Calculated properties

compound & symmetry & case & method & remark & result & lab value \\
\hline
Sc$_2$Zr$_3$N$_4$ (001) surface & No. 12 & - & r²SCAN & - & WF 3.49 eV & - \\
ScNi2Al & Fm-3m & - & r²SCAN & - & average energy of a set of vacancies 0.66 eV & - \\
Sr$_8$Cu$_{15}$AuO$_{16}$ & No. 12 & spin-paired calculation & HSE06 & - & calculated E$_g$ 3.14 eV & - \\
PbZn$_{15}$Ge$_{16}$O$_{48}$ & No. 146 & start: r²SCAN & GW (G0W0 from r²SCAN) & - & calculated E$_g$ 3.10 eV & - \\
AuInI4 & I-4 & - & r²SCAN+rVV10 & - & magnetization M 0.00 μB/atom & - \\
NaZr$_5$Te$_{10}$ & No. 2 & - & r²SCAN+rVV10 & - & formation enthalpy -1.07 eV atom⁻¹ & - \\
CaScBi & I4/mmm & - & r²SCAN+rVV10 & - & cell volume per atom 28.6 A^3/atom & - \\
MoAlGe & No. 43 & - & r²SCAN & - & rigidity modulus 108 GPa; Young's modulus 269 GPa & - \\
TiMnGa$_2$ & No. 139 & - & r²SCAN & - & calculated density 6.76 g/cc; formation energy with respect to competing phases 113 meV per atom; E$_{coh}$ per atom 3.69 eV atom⁻¹; total DOS at the Fermi energy 0.38 per eV per atom & - \\
NbMn$_2$ Laves phase & - & spin-paired calculation & r²SCAN & - & calculated density 8.69 g/cc; E$_{coh}$ per atom 4.14 eV atom⁻¹; total DOS at the Fermi energy 1.525 per eV per atom & - \\
4H-ZnS & P63mc & - & HSE06 & - & calculated lowest direct bandgap 3.32 eV; calculated density 4.05 g/cc; formation energy with respect to competing phases -603 meV per atom & band gap = 3.85 eV (4H); ZnS (β, hexagonal 6mm, P63mc): density = 4.1 g/cm³ (single crystal) \\
Zr$_2$Ta$_2$C$_3$ & No. 12 & $\mathrm{P_{i}}$ & r²SCAN & - & single-atom phosphorus binding energy in the host -0.16 eV; lattice volume expansion due to a single phosphorus interstitial 10.8 Å3; change in total magnetization of the cell upon insertion of one P atom 0.00 Bohr magnetons & - \\
YMoO$_3$ & No. 62 & - & r²SCAN+U+rVV10 & - & rigidity modulus 73 GPa; Young's modulus 194 GPa & - \\
Ag$_2$(NO$_3$)I & No. 19 & - & r²SCAN & - & B$_0$ 35 GPa & - \\
BaCaO₂ & Pnma & - & r²SCAN & - & cell volume per atom 17.6 A^3/atom & - \\
BiInTe & No. 164 & elements: metals & r²SCAN & - & lowest formation energy of an A$_B$ + B$_A$ antisite defect pair 0.43 eV & - \\
TbBiV2O8 & I-4m2 & - & r²SCANh & - & calculated density 6.01 g/cc; formation energy with respect to competing phases 4 meV per atom & - \\
Ca$_2$In$_2$O$_5$ & No. 62 & - & r²SCAN & - & formation enthalpy -2.41 eV atom⁻¹ & - \\
Ag$_2$CdSiS$_4$ & No. 7 & - & DD-r²SCANH with spin-orbit coupling & - & calculated E$_g$ 3.00 eV & Ag2CdSiS4 (Pmn21): band gap = 2.56 eV (powder, diffuse reflectance) \\
RbPt$_4$Si$_4$ (100) surface & No. 87 & - & r²SCAN & - & surface energy γ 1.00 J m⁻² & - \\
Mg2Si5N8 & Cc & - & the study of doping limits (r²SCAN, against HSE06's band edges) & - & n-type dopability limit below the conduction-band minimum (CBM) 1.00 eV; p-type Fermi level limit above E$_v$ 0.89 eV; minimum of the electron and hole doping limits 0.89 eV & - \\
SrCa$_3$Ni$_4$(SO$_4$)$_8$ (100) surface & No. 5 & - & r²SCAN & - & surface energy γ 0.55 J m⁻² & - \\
Li$_4$CoSbO$_6$ (10-1) surface & No. 5 & - & r²SCAN & on (10−1), with the saddle 0.46 eV below the gas & energy barrier for dissociating gaseous H$_2$O on the surface (r²SCAN) 0.00 eV & - \\
TaNb$_6$Sb (210) surface & No. 200 & - & PBEsol & - & surface energy γ 2.47 J m⁻² & - \\
Fe$_4$Ti$_2$O$_9$ & No. 1 & - & r²SCAN+U & - & cell volume per atom 10.5 A^3/atom & - \\
α-dibismuth tritelluride & - & - & r²SCAN+rVV10 & - & cell volume per atom 35.2 A^3/atom & volume = 33.95 Å³/atom (diffraction) \\
CsVWO$_6$ & No. 46 & - & HSE06 & - & calculated E$_g$ 3.87 eV & - \\
NaLi$_3$Nb$_8$O$_{22}$ (01-1) surface & No. 1 & - & r²SCAN & - & surface energy γ 0.80 J m⁻² & - \\
lutetium orthoaluminate perovskite (121) surface & - & - & r²SCAN & - & surface energy γ 1.74 J m⁻² & - \\
Lu$_2$MoTc$_3$ & No. 194 & - & RPBE & −2.98 eV on another face & ΔE_S (RPBE) -2.73 eV & - \\
LaAg$_2$Al$_2$ & No. 129 & - & r²SCAN & - & formation enthalpy -0.38 eV atom⁻¹ & - \\
K$_2$Dy$_4$Cu$_4$S$_9$ & No. 12 & - & r²SCAN & - & calculated density 5.26 g/cc; formation energy with respect to competing phases 2 meV per atom & - \\